First-principles data

Task: estimate the MACE-MPA-0 (machine-learned potential) result for ordered HgS0.5Se0.25Te0.25 [P3m1, #156].
Answer: volume 30.6 A^3/atom

Q: What does DFT (PBE) give for hematite (ferric oxide)?
A: The volume is 10.2 A^3/atom.
In experiments on it, the volume is 10.06 Å³/atom (diffraction).

Task: estimate the SCAN result for NbNaN2 [R-3m, #166] (ε_biax = +3% in the (0001) plane).
Answer: volume 12.6 A^3/atom

Q: What does DFT (PBEsol) give for Ag3Sb [Pmm2, #25] (uniaxial strain ∥ [100]: +1.6%)?
A: The volume is 18.9 A^3/atom.
Experiment gives unstrained Ag3Sb (Pmm2) a volume of 18.93 Å³/atom (diffraction).

Q: What does AM05 give for Sn3Ni2Fe [Cmmm, #65]?
A: The volume is 16.6 A^3/atom.

Q: What does optB88-vdW give for SnS [Imm2] (+2.4% biaxial strain in the (010) plane) (remark: doubtful)?
A: The volume is 26.9 A^3/atom.
In the lab, unstrained SnS (Pnma) shows a volume of 24.54 Å³/atom (diffraction).

Q: What does DFT (PBEsol) give for Ge7Si [Cmm2]?
A: The volume is 22.5 A^3/atom.

Task: estimate the DFT (PBEsol) result for copper indium sulfide [R-3m, #166].
Answer: volume 17.1 A^3/atom
In the lab, CuInS2 (I-42d) shows a volume of 21.22 Å³/atom (diffraction).

Task: estimate the DFT (PBE) result for germanium dioxide [C2/c, #15].
Answer: volume 16.6 A^3/atom
Experiment gives GeO2 (P42/mnm) a volume of 9.23 Å³/atom (diffraction).

Task: estimate the DFT (PBE) result for ordered ScGa0.5Al0.5S3 [R3, #146].
Answer: volume 19.9 A^3/atom

Q: What does DFT (PBE) give for ordered CsSn0.5Ge0.5I3 [P4/m, #83] (uniaxial strain ∥ [001]: -2%)?
A: The volume is 45.7 A^3/atom.

Q: What does DFT (PBE) give for ordered In0.5Ga0.5N [P3m1, #156]?
A: The volume is 13.9 A^3/atom.